- CoSbS in P213, (211) surface, no spin: r2SCAN (remark: may be polar) E_surf 1.2 J/m²
- AlPSZn in R3m: r2SCAN+rVV10 computed E_g 2.5 eV
- CoGa2 in Fddd: r2SCAN shear modulus 49 GPa, Young's modulus 129 GPa
- Bi2Pb5S8 in P-3m1: r2SCAN+rVV10 bulk modulus B 46 GPa
- Mg3In in R-3m, interstitial H: r2SCAN binding energy of a single interstitial H atom -0.14 eV, partial atomic volume of a single added H atom -0.3 Å^3, net cell magnetic moment change ΔM for one added H atom 0.00 μB
- Ge3Sr in I4/mmm: r2SCAN atomic volume 23 Å3/atom
- phenacite-type Ge3N4: r2SCAN crystallographic density D_x 5.27 g/cc, energy relative to the most stable decomposition products -155 meV per atom, cohesive energy E_c 4.56 eV atom⁻¹ [measured: Ge3N4 (phase not stated): density = 5.25 g/cm³ (300 K)]
- Ca24O32SnTi3 in Pm-3m: r2SCANh computed E_g 5.0 eV
- LiMgPdSn-type CoFeGaMn: r2SCAN shear modulus 58 GPa, Young's modulus 153 GPa
- La16SbSi11 in P-4, (211)-oriented surface: r2SCAN E_surf 1.0 J/m²
- ordered Ga2GeTe0.125S0.875 in I-4, (100)-oriented surface: r2SCAN E_surf 0.6 J/m²
- Bi2O7Si2 in C2/m: G0W0 from r2SCAN computed electronic energy gap E_g in the G0W0 approximation 4.21 eV
- FeSSb in P21/c: r2SCAN shear modulus 105 GPa, Young's modulus 247 GPa
- B2MoNi in Pnma, (210)-oriented surface, no spin: r2SCAN work function Φ 4.8 eV
- F2Mg3O10Si4 in P-1: r2SCAN formation energy per atom -3.2 eV atom⁻¹
- AlBaH6Na in F-43m: HSE06 computed E_g (direct) 3.93 eV
- CuLi2P in P63/mmc: optB86b-vdW formation energy per atom -0.6 eV atom⁻¹
- Al7BCu8S32Zn16 in I-42m: B3LYP crystallographic density D_x 3.65 g/cc, energy relative to the most stable decomposition products 11 meV per atom
- Bi4Hg3Sb2 in C2/c: r2SCAN total magnetic moment per atom 0.0 μB per atom
- MgS3Zn2 in Fdd2: r2SCAN formation energy per atom -1.2 eV atom⁻¹
- Cd3SeTe2 in Imm2: r2SCAN+rVV10 total magnetic moment per atom 0.0 μB per atom
- SmIr2Si2 in I4/mmm: r2SCAN, from the Fermi surface mean plasma frequency 4.46 eV
- tetradymite (Bi2STe2) in R-3m, (0001)-oriented surface: r2SCAN+rVV10 χ (semilocal DFT) 4.62 eV, semilocal ionisation potential IP = E_vac − E_V 5.07 eV
- B4Y in P4/mbm: r2SCAN, at 300 K with vibrations r2SCAN volume at 300 K including vibrational effects 10.26 Å3/atom [measured: volume = 10.16 Å³/atom (diffraction)]